At the HSE06@PBE level, AlB2N3 (Cm) (at 6 GPa) shows a calculated energy gap of 4.28 eV. At the PBE level, PbSiGe2 (P3m1) (+0.8% biaxial strain in the (0001) plane) shows a lattice parameter a of 4.253 Å, a c-axis length of 21.13 Å, a theoretical density of 5.728 g/cc, a mean NN distance of 2.556 Å, a minimum first-shell distance around Ge of 2.417 Å and a largest Ge–ligand distance in the first coordination shell of 2.794 Å. According to PBEsol, an ultrathin sheet of ordered GaSe0.75S0.25 (-0.5% biaxial strain in its plane) has a mean NN distance of 2.403 Å, a thickness t measured between outermost atomic centres of 4.880 Å, a minimum first-shell distance around S of 2.357 Å and a largest S–ligand distance in the first coordination shell of 2.357 Å. At the PET-OMat-S (machine-learned potential) level, Pb2Hg3S5 (I-4m2) (-3% biaxial strain in the (001) plane, other dimensions held) shows a strain energy E_s of 15.42 meV/atom and a mean in-plane stress σ_∥ (positive = tensile) of -2.874 GPa. According to PBE, In2F (P-3m1) has an electronic density of states near the Fermi level (within about 0.2 eV) of 0.290 states/eV per atom and a mean Fermi velocity ⟨v_F⟩ of 9.889 10⁵ m/s. At the PET-OMat-S (machine-learned potential) level, PbCdGeS4 (I-4) (+2.4% biaxial strain in the (001) plane, other dimensions held) shows a strain energy E_s of 6.098 meV/atom and a mean in-plane stress σ_∥ (positive = tensile) of 1.351 GPa. At the PBE level, cotunnite-type CaH2 (Pnma) (-1.6% biaxial strain in the (010) plane) shows a static dielectric constant ε_0 of 11.3. At the r²SCAN+rVV10 level, mitrofanovite Pt3Te4 (+1% biaxial strain in the (0001) plane) shows an atomic volume of 24.0 Å³/atom. In the lab, unstrained Pt3Te4 (R-3m) shows a volume of 23.21 Å³/atom (diffraction).